Computed values

MACE-MPA-0 (machine-learned potential) run on Gd₃LaO₆ in P3m1, No. 156 finished: elastic stiffness coefficient c44 = 58.07 GPa
DFT-PBE run on Sn3PO4F3 in R3, -0.8% uniaxial strain along [1-100] (remark: doubtful) finished: mh* (harmonic average over directions) = 3.779 m₀
SevenNet-0 (machine-learned potential) run on PAsO₄ in Cmcm, No. 63 (remark: without LO-TO splitting) finished: highest optical phonon frequency at Γ = 1035 cm^-1
GFN1-xTB (tight binding) run on AlGa₂P₃ in C222, No. 21, biaxially strained by -3% in the (010) plane finished: ΔE vs. the undeformed cell = 14.08 meV atom⁻¹, average in-plane stress (tensile positive) = -3.538 GPa
DFT-PBEsol run on Pb₃Ba in Pm-3m, No. 221 finished: lowest Γ-point phonon frequency excluding acoustic modes (imaginary reported as negative) = -33.88 cm^-1
DFT-PBE run on ordered Hf₀.₅Ti₀.₅O₂ in Pc, No. 7, +1% axial strain along [100] at fixed cross-section (remark: doubtful: the k-points may have missed a band edge, or a crossing of bands) finished: mh* (harmonic average over directions) = 2.841 m₀
SevenNet-l3i5 (machine-learned potential) run on ZnSO₄ in F-43m, No. 216 finished: formation energy per atom = -1.35 eV atom⁻¹ [experiment: ZnSO4 (Pnma): formation enthalpy -983 kJ/mol (298 K)]
PBE0 run on 1T-SnSe₂ in P-3m1, No. 164 finished: calculated band gap = 1.57 eV [experiment: band gap 1.0 eV (1T layered hexagonal (trigonal), optical absorption)]
SCAN run on ordered Cd₀.₅Zn₀.₅MnTe₂ in R3m, No. 160, +1.6% strain applied along the [11-20] axis finished: net spin moment = 1.25 μB per atom
SevenNet-l3i5 (machine-learned potential) run on SnTiO₄ in Cmmm, No. 65 (remark: without LO-TO splitting) finished: highest optical phonon frequency at Γ = 725 cm^-1
DFT-PBEsol run on InAl₂Sc₃N₆ in C2/m, No. 12 finished: lowest Γ-point phonon frequency excluding acoustic modes (imaginary reported as negative) = -144.7 cm^-1
PET-OMAD-S (machine-learned potential) run on ordered PtCd₀.₅Zn₀.₅ in P4/mmm, No. 123 finished: formation energy per atom = -0.45 eV atom⁻¹
DFT-PBE run on ZnTe, biaxially strained by +1.5% in the (001) plane (remark: doubtful) finished: static εr = 12.5 [experiment: unstrained ZnTe (F-43m): static permittivity 9.86 (298 K)]
DFT-PBE run on AlLiTe₂ in I-42d, No. 122 finished: D_calc = 3.911 g/cc, nearest-neighbor distance averaged over all atoms = 2.682 Å, length of lattice vector a = 6.418 Å, cell parameter along the c axis = 11.92 Å, mean distance d_avg of the 4 nearest atoms from the Al site = 2.648 Å [experiment: a = 6.351, c = 11.691 Å]
DFT-PBE run on SnSrHfTiO6 in F-43m finished: D_calc = 6.662 g/cc, nearest-neighbor distance averaged over all atoms = 2.157 Å, length of lattice vector a = 8.078 Å, mean distance d_avg of the 12 nearest atoms from the Sn site = 2.856 Å
DFT-PBE run on SbVC₂, sheet, under an in-plane biaxial strain of +2.4% finished: nearest-neighbor distance averaged over all atoms = 2.035 Å, distance between the outermost atomic planes = 3.342 Å
DFT (LDA) run on rock-salt InN in Fm-3m (remark: doubtful: the gap is so narrow that the bands may be crossed or inverted) finished: calculated band gap = 0.07 eV [experiment: InN (P63mc): band gap 0.7 eV (300 K, direct)]
WC run on TiSSe in P3m1, No. 156 finished: DOS near EF (about ±0.2 eV) = 0.263 states/eV per atom, avg. Fermi velocity vF = 3.701 10⁵ m/s
mBJ run on ordered Sc₀.₅In₀.₅N in R-3m, No. 166 finished: average electron effective mass = 0.87 m₀
rVV10 run on AlGa₂In₃Sb₆ in Cm, No. 8 finished: calculated band gap = 0.00 eV
DFT-PBEsol run on Zr₂ScAuO₆ in Pmm2, No. 25 finished: formation energy per atom = -2.68 eV atom⁻¹
Tersoff (force field) run on GaN, under 5 GPa pressure finished: lowest Γ-point phonon frequency excluding acoustic modes (imaginary reported as negative) = 152.5 cm^-1
DFT-PBE run on CuAu-ordered In₀.₅Ga₀.₅P finished: GH = 39.08 GPa, isotropic Young's modulus in the Voigt–Reuss–Hill (VRH) scheme = 98.09 GPa, elastic stiffness coefficient c11 = 125.5 GPa, elastic stiffness coefficient c12 = 24.48 GPa, elastic stiffness coefficient c13 = 48.99 GPa
GFN1-xTB (tight binding) run on B₂NP in Pmm2, No. 25, under 0.5 GPa pressure (remark: doubtful) finished: volume per atom = 11.5 Å³/atom